compound & symmetry & system & theory & remark & result & experiment \\
\hline
Cd$_2$SiO$_4$ & Pbam, #55 & - & HSE06 & - & calculated minimum direct energy gap 2.484 eV & - \\
Mo$_2$Fe & Fmmm, #69 & under uniaxial strain of +3% in the [001] direction & PBE & - & cell length a 3.118 Å; lattice constant b 4.247 Å; c-axis length 13.25 Å; crystal density 9.378 g/cc; mean nearest-neighbour distance 2.634 Å; minimum distance from Fe to its nearest neighbors 2.634 Å & - \\
MgSn$_2$O$_3$ & - & atomically thin sheet, +4% uniaxial strain along the shortest lattice vector & r2SCAN & - & ionisation energy 5.09 eV & - \\
cubic antiperovskite Na$_3$OCl & - & -1% equibiaxial strain in (001) & LDA & - & ε$_s$ 14.1 & - \\
Ti$_4$In$_2$CN & P$\bar{3}$m1, #164 & under uniaxial strain of +1.5% in the [11$\bar{2}$0] direction & LDA & - & density of states within about 0.2 eV of the Fermi energy 0.390 states/eV per atom & - \\
Sr$_3$Si$_2$Sb$_4$ & C2/c, #15 & - & PBEsol+D3 & doubtful & m$_e$* 0.46 m0 & - \\
Zr$_3$Si$_3$N$_8$ & P$\bar{6}$, #174 & +1.6% equibiaxial strain in (0001) & PET-MAD-S 1.6 (machine-learned potential) & - & E(ε) − E(0) 5.450 meV per atom; average in-plane normal stress (+ tensile, − compressive) 4.084 GPa & - \\
PbZrO$_3$ & Pm$\bar{3}$m, #221 & - & revPBE & doubtful & hole effective mass (harmonic mean over directions) 0.469 m0 & - \\
HfW$_2$TiO$_8$ & Pm, #6 & external pressure of 8 GPa & r2SCAN & - & volume per atom 11.0 Å^3/atom & - \\
HfTaTe4 & - & sheet, +2% biaxial strain in its plane & vdW-DF2 & - & work function φ 4.71 eV & - \\
AlB5N3As3 & C2 & - & HSE06@PBE & - & calculated band gap 1.62 eV & - \\
CdSnO$_2$ & P4mm, #99 & external pressure of 1 GPa & vdW-DF-C09 & doubtful: it relaxed to a cell whose proportions differ from the given one's by over 8% & m$_e$* 0.37 m0 & - \\
BAs & P6$_3$/mmc, #194 & under uniaxial strain of +3% in the [11$\bar{2}$0] direction & LDA & - & calculated band gap 0.00 eV & unstrained BAs (cubic (zinc blende), F-43m): band gap = 1.82 eV (single crystal, 300 K, UV-visible absorption) \\
HfZr$_6$CN$_6$ & Cm, #8 & -0.75% equibiaxial strain in (100) & PET-MAD-S 1.6 (machine-learned potential) & - & E(ε) − E(0) 2.155 meV per atom; average in-plane normal stress (+ tensile, − compressive) -3.793 GPa & - \\
Sn$_6$SiO$_8$ & P6$_3$mc, #186 & under uniaxial strain of -1% in the [0001] direction & PBE & - & average transverse strain 0.236 % & - \\
HfZrSi$_2$O$_8$ & I$\bar{4}$m2, #119 & - & PBE & doubtful: it includes the strain energy of another functional's geometry & formation energy from the elements -3.12 eV per atom & - \\